Calculated properties

Within DFT-PBE, orthorhombic VOCl (vanadium(III) oxychloride) in No. 59 is found to have a lattice constant a of 3.303 Å, a lattice parameter b of 3.766 Å and a cell length c of 8.982 Å. Experimentally, it has a = 3.3, b = 3.78, c = 7.91 Å (diffraction, on the paper's own axes).

rhombohedral LiBaB9O15 in No. 167 was studied in r²SCAN+rVV10, where its lattice constant a equals 10.949 Å and its cell length c equals 17.022 Å. When it is measured, a = 10.964, c = 17.033 Å (293 K, diffraction).

Within DFT-HSE06, orthorhombic silver niobate in No. 57 is found to have a lattice constant a of 5.584 Å, a lattice parameter b of 5.650 Å and a cell length c of 15.548 Å. In the lab, AgNbO3 (Pbcm) shows a = 5.546, b = 5.603, c = 15.636 Å (292 K, diffraction, on the paper's own axes).

Within vdW-DF3-opt2, cubic FeAl2O4 (iron aluminate) in No. 227 is found to have a lattice constant a of 8.160 Å. Experiment gives it a = 8.12 Å (H1_1 (spinel type), diffraction).